Formula	Space group	Case	Method	Result	observed
stibnite antimony trisulfide	Pnma	-	DFT (LDA)	electron effective mass 0.40 m_0	-
ZnAl2O4 spinel	Fd-3m	+3.6% biaxial strain in the (111) plane	DFT-PBEsol	V/N 10.0 Å3/atom	unstrained ZnAl2O4 (Fd-3m): volume = 9.46 Å³/atom (diffraction)